Simulation summary

Crystal & Symmetry & Case & Method & Remark & Result & lab value \\
\hline
NaAgClBr & R3m & (11-20) surface, 8.1 Å film & PET-OMAD-S (machine-learned potential) & - & surface energy 0.26 J m⁻² & - \\
trigonal SSe$_{2}$TeTi$_{2}$ & P$\bar{3}$m1 & P incorporated on the Se sublattice (site 1 of 2), x_P = 8.33% & PBE+D3(BJ) & - & average DOS within approximately ±0.4 eV of the Fermi level 0.585 states/eV per atom & - \\
monoclinic Cd$_{3}$Se$_{4}$TeZn$_{2}$ (010) surface & Cm & slab thickness = 8.6 Å & PET-MAD-S 1.6 (machine-learned potential) & - & surface energy 0.35 J m⁻² & - \\
orthorhombic BTi (001) surface & Pnma & slab thickness = 4.5 Å & SevenNet-l3i5 (machine-learned potential) & - & surface energy 2.61 J m⁻² & - \\
HfSeTe & - & ultrathin sheet & rSCAN & - & IP 4.91 eV & - \\
AsPTe3 & C2/m & sheet, 1 layer & r²SCAN+D3(BJ) & - & IP 4.61 eV & - \\
half-Heusler AsMnNi (110) surface & - & slab thickness = 4.0 Å & r²SCAN & - & calculated band gap E$_{g}$ 0.00 eV & - \\
half-Heusler GeHfPt (110) surface & F$\bar{4}$3m & slab thickness = 10.8 Å & PBEsol & - & IP 4.30 eV & - \\
marcasite-type RuTe$_{2}$ (100) surface & - & slab thickness = 10.7 Å & rev-vdW-DF2 & - & work function 4.05 eV & - \\
rhombohedral AlAs$_{5}$Ga$_{2}$In$_{2}$ (11$\bar{2}$0) surface & R3m & slab thickness = 8.4 Å & PBE & - & calculated direct band gap 1.073 eV & - \\
trigonal MoN$_{2}$V (10$\bar{1}$0) surface & P$\bar{3}$m1 & slab thickness = 7.2 Å & PBEsol & - & surface energy 2.42 J m⁻² & - \\
δ-GaSe & - & - & HSE06@PBE & - & calculated band gap E$_{g}$ 1.70 eV & GaSe (P63mc): band gap = 3.5 eV (film, 1 layer, 77 K, scanning tunnelling spectroscopy) \\
CuPt & P4/mmm & - & PBEsol & - & mean carrier speed at the Fermi energy 4.004 10⁵ m/s & - \\
hexagonal MoSb$_{2}$W & P$\bar{6}$m2 & - & PBE & - & Debye temperature from elastic constants 316.9 K & - \\
rhombohedral Al$_{2}$O$_{3}$ (11$\bar{2}$0) surface & R$\bar{3}$ & slab thickness = 9.7 Å & MS2 & - & calculated band gap E$_{g}$ 4.02 eV & bulk Al2O3 (phase not stated): band gap = 9.1 eV (single crystal, from linear temperature dependence to 0 K, VUV reflectance) \\
orthorhombic Cd$_{2}$SeTe$_{2}$Zn & Imm2 & - & LDA & - & CBM effective mass 0.04 m_0 & - \\
rhombohedral BeS$_{2}$Zn (11$\bar{2}$0) surface & R3m & slab thickness = 5.4 Å & PBEsol & - & E$_{vac}$ − E$_{CBM}$ 4.02 eV & - \\
Ba2TiTaO6 & P4/mmm & neutral Ta interstitial, 30-atom cell & PBEsol & - & average DOS within approximately ±0.4 eV of the Fermi level 0.234 states/eV per atom & - \\
orthorhombic Fe$_{4}$Ni (010) surface & Fmmm & slab thickness = 3.9 Å & EAM (force field) & - & surface energy 1.62 J m⁻² & - \\
trigonal GaInSb$_{2}$ & P3m1 & Se incorporated on the Sb sublattice (next to 3 Ga and 1 In), x_Se = 25% & PBEsol & - & calculated gap between the highest occupied and lowest unoccupied levels 0.000 eV & - \\
tetragonal GeO$_{2}$Sn & P4/nmm & neutral interstitial O, 32-atom host supercell, chemical potentials taken from the elemental phases & SevenNet-0 (machine-learned potential) & doubtful: it includes the strain energy of another functional's geometry & formation energy -2.04 eV & - \\
hexagonal AuPt (11$\bar{2}$0) surface & P$\bar{6}$m2 & slab thickness = 4.2 Å & PBEsol & - & average DOS within approximately ±0.2 eV of the Fermi level 1.225 states/eV per atom & - \\
rhombohedral AlZn (11$\bar{2}$0) surface & R$\bar{3}$m & slab thickness = 4.3 Å & PBE & - & work function 4.48 eV & - \\
rhombohedral AsB$_{2}$Sb & R3m & neutral vacant As site, supercell of 28 atoms & PBE & - & average outward breathing displacement of the defect's nearest neighbours 0.232 Å; maximum atomic displacement in the host lattice 0.318 Å & - \\